Simulation summary

Compound, Symmetry, System, Method, Result, expt.
monoclinic CoPtNi₂Si₄, "Pm, No. 6", -, MS2, density of states within about 0.4 eV of the Fermi level 0.279 states/eV per atom, -
trigonal NbW₂MoS₈, "P3m1, No. 156", "In_W (site 1 of 2), sublattice concentration 1/6", DFT-LDA, density of states within about 0.4 eV of the Fermi level 0.291 states/eV per atom, -
trigonal Ti₃VAl₂C₂, "P3m1, No. 156", -, DFT (PBEsol), density of states within about 0.4 eV of the Fermi level 0.448 states/eV per atom, -
C1b AuMnSn, -, -, DFT (PBEsol), density of states within about 0.4 eV of the Fermi level 0.285 states/eV per atom; spin polarisation near the Fermi level 40.58 %; largest spin moment on one atom 3.823 μB, ordered moment 3.8 μB (for Mn)